First-principles data

[r2SCAN+rVV10] Os2GaAl3 (space group C2): theoretical VBM–CBM gap = 0.58 eV
[HSE06] Ba9Hg2Te9 (space group I4/mmm): theoretical VBM–CBM gap = 1.63 eV
[HSE06] Ta2CSeS (space group P321): theoretical VBM–CBM gap = 0.00 eV
[r2SCAN] rhombohedral P3 Si1 W1 (space group R3m): theoretical VBM–CBM gap = 0.69 eV
[r2SCAN+rVV10] tetragonal Cs4 H4 N2 S1 (space group P4/mbm): theoretical VBM–CBM gap = 0.31 eV
[HSE06] monoclinic Be1 In2 S4 Si1 (space group P2/c): theoretical VBM–CBM gap = 2.21 eV
[evGW0] orthorhombic Nb2 Se4 Sr1 (space group Pbcm): theoretical VBM–CBM gap = 1.06 eV
[r2SCAN+rVV10] orthorhombic Al3 P2 Sb1 (space group Cmc21): theoretical VBM–CBM gap = 1.82 eV
[HSE06] trigonal Li2 Mn1 Te2 (space group P-3m1): theoretical VBM–CBM gap = 2.42 eV
[HSE06] K2NaTlSn2O6 (space group Cm): theoretical VBM–CBM gap = 3.50 eV
[HSE06] hexagonal Bi1 Mg3 N1 (space group P63/mmc): theoretical VBM–CBM gap = 0.09 eV
[HSE06] orthorhombic La3 N1 O7 (space group Cmmm): theoretical VBM–CBM gap = 3.40 eV
[HSE06] SrRuO4 (space group I41/amd): theoretical VBM–CBM gap = 2.49 eV
[r2SCANh] Ga23Sn6IrO48 (space group P1): theoretical VBM–CBM gap = 1.09 eV
[HSE06+D3] Al2SiTe (space group I-42d): theoretical VBM–CBM gap = 1.51 eV
[r2SCAN] orthorhombic Bi1 Gd1 O3 (space group Ama2): theoretical VBM–CBM gap = 1.57 eV [measured: Bi1 Gd1 O3 (fluorite-type cubic, Fm-3m): band gap 2.25 eV (powder, UV-Vis diffuse reflectance)]
[HSE06] CdInAsTe (space group Pmc21): theoretical VBM–CBM gap = 0.56 eV
[HSE06] cubic Ir2 Mg1 S4 (space group Fd-3m): theoretical VBM–CBM gap = 2.26 eV
[r2SCAN] hexagonal Al8 H8 Mo3 N16 V1 (space group P63/mmc): theoretical VBM–CBM gap = 0.00 eV
[r2SCAN+rVV10] IrAuSn2 (space group P-3m1): theoretical VBM–CBM gap = 0.00 eV
[B3LYP] Cu16InB15S32 (space group P-4): theoretical VBM–CBM gap = 3.44 eV
[HSE06] stannite CuZn2GaS4: theoretical VBM–CBM gap = 2.58 eV
[HSE06] orthorhombic Au1 O3 V1 (space group Pbcm): theoretical VBM–CBM gap = 1.04 eV
[HSE06] tetragonal Ca1 F8 Gd4 Li2 Mg4 O16 Si4 (space group I4122): theoretical VBM–CBM gap = 5.90 eV